Simulation summary

1. ZnSe:Li (N_Li = 10^17.3 cm⁻³, T_growth = 600 °C, anion share = 1): VASP (PBEsol) log₁₀ of the valence-band hole concentration in cm⁻³ 17.22, chemical-potential supersaturation -0.759 eV
2. UAu2Si2 (space group I4/mmm): DFT-r2SCAN ρ 12.19 g/cm³, E_hull (compound itself excluded from the hull) -46 meV atom⁻¹, E_coh 4.73 eV per atom, density of states at the Fermi level 0.33 per eV per atom
3. Pb2MgTeO6 (space group Fm-3m): r2SCAN with spin-orbit coupling VBM spin splitting (r2SCAN) 0.000 meV, Rashba spin-orbit coupling strength at the top of the valence band in r2SCAN 0.00 eV Å, CBM spin splitting (r2SCAN) 0.000 meV, r2SCAN Rashba coefficient αR at the CBM 0.00 eV Å, valley splitting Δv of the valence band edge at the r²SCAN level 0.000 meV
4. CaP3O8F (space group P21): PBEsol ΔSCF, scaled to measurement lowest Ce³⁺ 4f–5d absorption energy 4.24 eV, Eem(Ce³⁺, 5d → 4f) 4.11 eV
5. +0.5% strained GaP with Cd at a concentration of 1×10¹⁷ cm⁻³: effective-mass theory with HSE06 parameters and dopant level, in ionisation statistics freeze-out temperature Tf 202 K
6. PrOS (space group Cmce): DFT-HSE06 average volume per atom 18.9 Å³/atom
7. gamma-Ga (space group Cmcm): DFT-r2SCAN formation energy 0.08 eV per atom
8. BaPd2Ge2 (space group I4/mmm): DFT-r2SCAN average volume per atom 22.3 Å³/atom
9. ZrTiO2 (space group P31m): DFT-r2SCAN magnetic moment per atom 0.00 μB/atom
10. Co4Zn5Ge3 (space group P4mm): DFT-PBEsol theoretical band gap 0.00 eV
11. Tl5P3O10 (space group C2): DFT-HSE06 theoretical minimum vertical gap between the valence and conduction bands 4.45 eV
12. LuHfH4 (space group P4/mmm): r2SCAN+rVV10 formation energy -0.69 eV per atom